Simulation summary

PET-MAD-S 1.6 (machine-learned potential) run on Y₃AlN₄ [Cmmm], Imma order finished: volume = 13.3 Å³/atom
r2SCAN run on Ag₂Zn [I4/mmm] finished: density of states within about 0.2 eV of the Fermi level = 0.277 states/eV per atom, mean Fermi velocity = 11.89 10⁵ m/s
r2SCAN run on Ta₂NbVO₁₀ [Pm], at 3 GPa finished: longest distance from O to its first shell of neighbours = 2.202 Å, change in volume = -1.611 %
rev-vdW-DF2 run on Fe3SSe2 [P4/nmm] finished: lattice constant a = 3.626 Å, lattice constant c = 15.85 Å, density = 5.699 g/cm³, mean distance to the nearest neighbour = 2.229 Å
SevenNet-0 (machine-learned potential) run on HfZr₃O₈ [Amm2], -2% biaxial strain in the (001) plane finished: energy relative to the unstrained cell = 14.88 meV/atom, mean in-plane stress, positive in tension = -10.34 GPa
rev-vdW-DF2 run on GeSc2Sb2Te7 [P3m1] (remark: doubtful) finished: mean electron effective mass = 1.98 m_e
vdW-DF-cx run on YI [P-3m1] finished: volume = 34.2 Å³/atom
PBE run on YScGaN₃ [I4mm], on the lattice of YScInN3 finished: calculated band gap = 0.45 eV
PBE run on Mn₂CoNi [Pmmm] finished: density of states within about 0.4 eV of the Fermi level = 1.284 states/eV per atom, largest spin moment on one atom = 2.460 μB
PBE run on B2 CoAl finished: density of states within about 0.2 eV of the Fermi level = 0.436 states/eV per atom
PBE+D3(BJ) run on Ga₂TeSe [P-6m2], P-6m2 order with 5% unlike pairs finished: hole mass (harmonic mean over directions) = 0.140 m_e, energy relative to the P-6m2 order with 30% unlike pairs = -0.354 meV/atom
PET-OMat-S (machine-learned potential) run on ilmenite-type SnMnO₃, at 7.5 GPa finished: volume = 12.0 Å³/atom; vs measured: SnMnO3 (R-3) at ambient pressure: volume = 12.02 Å³/atom (diffraction)